{"compound": "BaTm2CuO5", "space_group": "Pnma", "method": "r²SCAN+D4", "volume [Å³ per atom]": 13, "observed": "volume = 13.28 Å³/atom (diffraction)"}